Task: estimate the PBEsol result for Li replacing Cu in Cu2ErY (space group Fm-3m) (1 in 16).
Answer: a-axis lattice constant 6.849 Å, mean distance between the dopant and its 8 nearest neighbours 3.036 Å and per-atom volume change ΔV/V0 1.068 %

Q: What does PBEsol give for Sb replacing Si in zincblende GeSi (space group F-43m) (1 in 16)?
A: The a-axis lattice constant is 5.568 Å, the mean distance between the dopant and its 4 nearest neighbours is 2.630 Å and the per-atom volume change ΔV/V0 is 1.560 %.

Q: What does PBEsol give for AlIn3Mg2O8 (space group R-3m)?
A: The a-axis lattice constant is 6.221 Å and the lattice parameter c is 15.04 Å.

Task: estimate the PBEsol result for Ge substituting for Al in TiCuAl4 (space group I4/mmm) (6.25% Ge).
Answer: a-axis lattice constant 6.295 Å, lattice parameter c 5.499 Å, mean distance between the dopant and its 6 nearest neighbours 2.655 Å and per-atom volume change ΔV/V0 -0.728 %

Task: estimate the PBE result for a freestanding sheet of tin ditelluride.
Answer: a-axis lattice constant 4.132 Å, mean nearest-neighbour (NN) spacing 2.979 Å, z_max − z_min of the atomic positions 3.568 Å and mean bond length at the Te site for 3-fold coordination 2.979 Å

Experiment gives InSb (F-43m) a = 6.46 Å (zincblende, single crystal, 300 K) and a density of 5.775 g/cm³ (298 K).
Q: What does PBE give for indium antimonide?
A: The a-axis lattice constant is 6.636 Å, the density is 5.377 g cm⁻³, the mean nearest-neighbour (NN) spacing is 2.873 Å and the minimum interatomic distance is 2.873 Å.

Task: estimate the PBE result for P replacing S (next to 6 Mo) in CMoSTi (space group P-6m2) (12.5% P).
Answer: a-axis lattice constant 3.214 Å, lattice parameter c 11.33 Å, mean distance between the dopant and its 6 nearest neighbours 2.506 Å and per-atom volume change ΔV/V0 -0.242 %

Task: estimate the PBE result for Au substituting for Mg (site 2 of 3) in LiMg6GaO8 (space group P4/mmm) (1 in 12).
Answer: a-axis lattice constant 4.323 Å, lattice parameter c 8.463 Å, mean distance between the dopant and its 6 nearest neighbours 2.278 Å and per-atom volume change ΔV/V0 3.997 %

Task: estimate the r2SCAN result for P replacing C in CHfNZr (space group R3m) (1 in 7).
Answer: a-axis lattice constant 3.296 Å, lattice parameter c 16.14 Å, mean distance between the dopant and its 6 nearest neighbours 2.464 Å and per-atom volume change ΔV/V0 3.080 %

Q: What does PBEsol give for Ba2O6TiZr (space group P4mm)?
A: The a-axis lattice constant is 5.747 Å and the lattice parameter c is 4.180 Å.

Task: estimate the PBE result for HfN4TiZr2 (space group P4/mmm).
Answer: a-axis lattice constant 4.514 Å, lattice parameter c 4.514 Å, density 8.390 g cm⁻³, mean nearest-neighbour (NN) spacing 2.257 Å and mean bond length at the Hf site for 6-fold coordination 2.257 Å

Q: What does PBEsol give for HfN2Zr (space group P4/nmm)?
A: The a-axis lattice constant is 3.200 Å and the lattice parameter c is 9.037 Å.

Experimentally, Mo2O11Ta2 (R-3m) has a = 5.625, c = 25.151 Å (296 K, powder X-ray diffraction).
Task: estimate the PBE+D3(BJ) result for Mo2O11Ta2 (space group R-3m).
Answer: a-axis lattice constant 5.677 Å, lattice parameter c 25.28 Å, density 5.152 g cm⁻³, mean nearest-neighbour (NN) spacing 1.814 Å and avg. interlayer spacing 8.426 Å

Task: estimate the PBE+D3(BJ) result for N replacing S (next to 2 Hf and 1 Ti) in HfS2Se2Ti (space group Pm) (1 in 8).
Answer: a-axis lattice constant 5.798 Å, unit-cell parameter b 3.526 Å, lattice parameter c 6.130 Å, mean distance between the dopant and its 3 nearest neighbours 1.993 Å and per-atom volume change ΔV/V0 -1.786 %

Q: What does PBEsol give for Ba replacing Ca in CaLi2 (space group I4_1/amd) (1 in 8)?
A: The a-axis lattice constant is 6.185 Å, the lattice parameter c is 8.764 Å, the mean distance between the dopant and its 16 nearest neighbours is 3.743 Å and the per-atom volume change ΔV/V0 is 2.639 %.

Task: estimate the PBE result for BrHg2P (space group R3m).
Answer: a-axis lattice constant 4.396 Å and lattice parameter c 22.80 Å